Simulation summary

| crystal | space group | system | observed | theory | remark | result |
|---|---|---|---|---|---|---|
| chromium tetraboride | Immm | under uniaxial strain of +0.8% in the [100] direction | unstrained CrB4 (Immm): volume = 7.48 Å³/atom (293 K, diffraction) | r2SCAN | - | volume 7.4 Å³/atom |
| B4P2AsSb | R3m | under 3 GPa pressure | - | HSE06 | - | theoretical smallest direct gap 2.451 eV |
| TiTaMoRh intermetallic | F-43m | - | - | PBEsol | - | volume 15.3 Å³/atom |
| SnGe2SiO8 | C2/m | - | - | HSE06 | - | mean electron mass 0.30 m_e |
| Ge8SnSi | Cm | - | - | PBEsol | - | energy of formation 0.03 eV/atom |
| TiNi3 intermetallic | Pm-3m | using the TiRh3 cell parameters | - | PBEsol | - | net moment 0.00 μB/atom |
| Ga4SnAs2Se | I-42m | - | - | M08-HX | - | theoretical smallest direct gap 3.277 eV |
| ScAgCuSi (scandium silver copper silicide) | F-43m | using the ScAgCuAl cell parameters | - | LDA | - | density of states within about 0.2 eV of the Fermi level 0.310 states/eV per atom; mean Fermi velocity 7.465 10⁵ m/s |
| YInSe3 (yttrium indium selenide) | P3m1 | - | - | r²SCAN+rVV10 | doubtful: it includes the strain energy of another functional's geometry | energy of formation -1.41 eV/atom |
| Cu2BrI | P4_2cm | - | - | MACE-MPA-0+D3(BJ) (machine-learned potential) | without LO-TO splitting | top optical phonon 300 cm-1 |
| ZnSiAs2 | R3m | at 6 GPa | - | HSE12 | - | volume 20.4 Å³/atom |
| Nb3W5 | Pmm2 | - | - | PBEsol | - | lowest optical phonon at the zone centre (negative if imaginary) 101.3 cm⁻¹; electron-phonon coupling constant λ 0.683; electrons' mean free path at 300 K 2.898 nm |
| Y2ScPt6Pd3 intermetallic | C2/m | +1.5% (010) biaxial strain, out-of-plane dimension fixed | - | PBEsol | without LO-TO splitting | top optical phonon 209 cm-1 |
| RhAl2In intermetallic | I-4m2 | - | - | vdW-DF2 | - | density of states within about 0.2 eV of the Fermi level 0.692 states/eV per atom; mean Fermi velocity 4.455 10⁵ m/s |
| Pb2Zn2STe2Se | Pm | - | - | TPSSh | - | theoretical smallest direct gap 1.612 eV |
| rock-salt magnesium selenide | - | - | - | PBEsol+D3 | - | volume 20.2 Å³/atom |
| RbLuS2 | P63/mmc | on the lattice of RbScS2 | RbLuS2 (R-3m): band gap = 4.0 eV (doped, band edge in photoluminescence excitation) | PBEsol | - | theoretical band gap 1.83 eV |
| Ga3AlP4 | P-4m2 | +1.5% biaxial strain in the (001) plane, other dimensions held | - | SevenNet-0 (machine-learned potential) | - | energy relative to the unstrained cell 4.707 meV/atom; mean in-plane stress, positive in tension 2.349 GPa |
| Cu3Au-type ZrIr3 | - | - | - | LDA | - | density of states within about 0.2 eV of the Fermi level 0.667 states/eV per atom; mean Fermi velocity 5.395 10⁵ m/s |
| Sr2CuInO3S | P4/nmm | - | band gap = 2.29 eV (powder, diffuse reflectance) | LDA+U | - | theoretical smallest direct gap 1.309 eV |
| SrPd2Pt2Ag | Imm2 | - | - | HSE06 | - | volume 18.5 Å³/atom |
| In4Ga2Sb5As | P3m1 | - | - | PBEsol | doubtful | lattice thermal conductivity along the c axis at 300 K 6.460 W/(m K) |
| Mg3Zn2Se2Te3 | R3m | +1% biaxial strain in the (10-10) plane | - | PET-MAD-S 1.6 (machine-learned potential) | - | energy relative to the unstrained cell 1.411 meV/atom; mean in-plane stress, positive in tension 0.767 GPa |
| Ti2Pt2NiCuZn2 | P-4m2 | - | - | PBEsol | - | energy of formation -0.55 eV/atom |
| hexacelsian (barium aluminosilicate) | P-3 | - | BaAl2Si2O8 (phase not stated): formation enthalpy = -4222.1 kJ/mol (298 K) | HSE06 | - | energy of formation -3.15 eV/atom |
| HgGa4P4Se | R3m | - | - | HSE06 | - | lattice constant a 3.915 Å; lattice constant c 49.29 Å; density 5.195 g/cm³; mean distance to the nearest neighbour 2.387 Å; shortest distance from Hg to its first shell of neighbours 2.441 Å; longest distance from Hg to its first shell of neighbours 2.663 Å |
| Ga4N2PAs | I-42m | - | - | WC | - | volume 16.2 Å³/atom |
| TiTaCuC (titanium tantalum copper carbide) | R3m | - | - | r2SCAN | - | energy of formation -0.41 eV/atom |
| Be2Sn2P3As | C2 | - | - | HSE06 | - | theoretical smallest direct gap 1.618 eV |
| BaSrNb2O6 | Fm-3m | at 2.5 GPa | - | PET-OMat-S (machine-learned potential) | - | lowest optical phonon at the zone centre (negative if imaginary) 58.35 cm⁻¹ |
| Pb8S3SeTe4 | R-3m | - | - | PBEsol | - | elastic constant C13 39.63 GPa; elastic constant C33 71.40 GPa; elastic constant C44 46.83 GPa; Poisson's ratio (Hill average) 0.262; longitudinal speed of sound in a polycrystal 3.304 km/s; transverse speed of sound in a polycrystal 1.876 km/s |
| K2ZrRuO6 (potassium zirconium ruthenium oxide) | Fm-3m | - | - | HSE06 | doubtful: a missing or small moment may come from starting with too little spin, or none | theoretical band gap 0.00 eV |